Computed values

According to PET-MAD-S 1.6 (machine-learned potential), ZrMoN2 [C2/m] ((001) plane strained biaxially by -1.6%) has an atomic volume of 11.1 A^3/atom.
Experiment gives unstrained RbBe2BO3F2 (R32) a volume of 12.53 Å³/atom (293 K, diffraction). At the DFT-PBEsol level, RbBe2BO3F2 [R32] ((0001) plane strained biaxially by -2.4%) shows an atomic volume of 12.3 A^3/atom.
According to PET-OMat-S (machine-learned potential), ZrRuN2 [P-3m1] has an atomic volume of 11.3 A^3/atom.
According to MACE-MPA-0 (machine-learned potential), GdGa2AlO6 [R3] has an atomic volume of 10.7 A^3/atom.
At the MACE-MPA-0 (machine-learned potential) level, Li4CS6O [P31m] shows an atomic volume of 16.7 A^3/atom.
As measured, InSb (F-43m) has a volume of 33.85 Å³/atom (diffraction). According to SevenNet-0 (machine-learned potential), wurtzite InSb has an atomic volume of 36.6 A^3/atom.
At the DFT-PBE level, AlBiO4 [P3121] shows an atomic volume of 16.7 A^3/atom.
In experiments on unstrained Pd (Fm-3m), the volume is 14.71 Å³/atom (diffraction). At the GFN1-xTB (tight binding) level, dhcp Pd [P63/mmc] ((0001) plane strained biaxially by +1%) shows an atomic volume of 15.9 A^3/atom.